Calculated properties

| crystal | symmetry | system | method | remark | result | experiment |
|---|---|---|---|---|---|---|
| CoSn2 intermetallic | I4/mcm, No. 140 | -1.2% uniaxial strain along [100] | TM | - | DOS near EF (about ±0.2 eV) 0.454 states/eV per atom; E_strain 1.993 meV per atom; σ (uniaxial, tension positive) -2.685 GPa | - |
| Ca2SnO4 (calcium tin oxide) | Pbam, No. 55 | -3% biaxial strain in the (001) plane | HSE06 | - | maximum first-shell bond length around calcium 2.691 angstrom; out-of-plane strain normal to (001) 1.913 % | - |
| rhombohedral KNbO3 | R3m | - | r²SCAN | without LO-TO splitting | top zone-centre optical mode 591 cm⁻¹ | highest zone-centre phonon 600 cm⁻¹ (A1(TO) frequency) |
| BaV2PdO8 (barium vanadium palladium oxide) | P-3, No. 147 | - | r2SCAN+D3(BJ)-ATM | - | theoretical band-gap energy 2.12 eV | - |